| crystal | space group | system | method | remark | highest Γ-point phonon frequency [cm^-1] | observed |
|---|---|---|---|---|---|---|
| Hg1 Se1 Te1 Zn1 | R3m | - | PET-MAD-S 1.6+D3(BJ) (machine-learned potential) | without LO-TO splitting | 180 | - |
| La-Ag compound LaAg | Pm-3m | - | r²SCAN | without LO-TO splitting | 96 | - |
| O2 Si1 | P6_322 | - | PBEsol | without LO-TO splitting | 1247 | O2 Si1 (rutile (stishovite), P42/mnm): highest zone-centre phonon = 967 cm⁻¹ (Raman scattering) |
| ScNbO4 (scandium niobium oxide) | I-4m2 | - | PBEsol | without LO-TO splitting | 655 | - |
| As1 Cd2 Cl1 | P3m1 | (0001) in-plane biaxial strain of -3.6% | CHGNet 0.3.0 (machine-learned potential) | without LO-TO splitting | 157 | - |
| LaC6 (lanthanum carbide) | P6_3/mmc | - | MACE-MPA-0 (machine-learned potential) | without LO-TO splitting | 1174 | - |
| CuIn2O4 (copper indium oxide) | Fd-3m | - | PBE | without LO-TO splitting | 510 | - |
| w-InN | - | pressure: 3 GPa | GFN1-xTB (tight binding) | without LO-TO splitting | 449 | InN (F-43m): highest zone-centre phonon = 457 cm⁻¹ (film, Raman scattering) |
| 2H-SiGe | - | - | PBEsol | without LO-TO splitting | 407 | Si0.5Ge0.5 (diamond-type random alloy, Fd-3m): highest zone-centre phonon = 490 cm⁻¹ (film, 300 K, Raman scattering) |
| Ag2CdIn | Pmm2 | - | SevenNet-l3i5 (machine-learned potential) | without LO-TO splitting | 130 | - |
| In2S3 | R-3c | +2.4% biaxial strain in the (0001) plane, other dimensions held | BLYP | without LO-TO splitting | 271 | unstrained In2S3 (tetragonal defect spinel, I41/amd): highest zone-centre phonon = 367 cm⁻¹ (Raman scattering) |
| anatase HfO2 | - | (001) in-plane biaxial strain of +0.5% | MACE-MPA-0+D3(BJ) (machine-learned potential) | without LO-TO splitting | 569 | unstrained HfO2 (monoclinic, P21/c): highest zone-centre phonon = 774 cm⁻¹ (highest Raman-active mode, Raman spectroscopy) |
| ZrSSe | - | sheet | LDA | without LO-TO splitting | 338 | - |
| O3-LiCoO2 | - | (11-20) in-plane biaxial strain of -1% | PBEsol | without LO-TO splitting | 595 | unstrained LiCoO2 (rhombohedral layered, R-3m): highest zone-centre phonon = 595 cm⁻¹ (Raman spectroscopy) |
| NbC (niobium carbide) | P6_3/mmc | - | r²SCAN | without LO-TO splitting | 672 | - |
| Pt-Ga-Al compound Pt2GaAl2 | P3m1 | - | PET-OMat-S (machine-learned potential) | without LO-TO splitting | 311 | - |